First-principles data

Q: What does r2SCAN+rVV10 give for CsDyZnTe₃ (Cmcm, orthorhombic)?
A: The cell volume per atom is 35.4 Å3/atom.
As measured, CsDyZnTe3 (Cmcm) has a volume of 35.46 Å³/atom (153 K, diffraction).

Task: estimate the DFT-HSE06 result for SrYCuS₃ (Cmcm, orthorhombic).
Answer: lowest energy change on exchanging the positions of two dissimilar atoms 1.52 eV

Task: estimate the DFT-r2SCAN result for Zr₂CuSi₂ (C2/m, monoclinic).
Answer: shear modulus 98 GPa and tensile modulus 242 GPa

Task: estimate the r2SCAN, against HSE06's band edges result for interstitial Fe in Ca3MoO6 (R-3).
Answer: depth of the deepest CTL from the closest band edge 1.98 eV

Q: What does r2SCAN+rVV10 give for AgSn₁₅Te₁₆ (Im3̄m, cubic)?
A: The cell volume per atom is 31.1 Å3/atom.

Q: What does r2SCAN+rVV10 give for La6IrO12 (R-3)?
A: The bulk modulus K is 134 GPa.

Task: estimate the DFT-r2SCAN result for Co₂₄Ni₅ (I4̄3m, cubic).
Answer: largest atom-resolved magnetic moment 1.97 Bohr magnetons, μ_0M 1.74 T, magnitude of the spin polarisation P at the Fermi energy 76 % and ferromagnetic stabilization energy relative to the lowest competing magnetic order 182 meV per magnetic atom

Q: What does G₀W₀@r2SCAN give for Ho₃ScO₆ (R3̄, rhombohedral) (remark: 4f levels left out)?
A: The calculated E_g^G₀W₀ is 6.71 eV.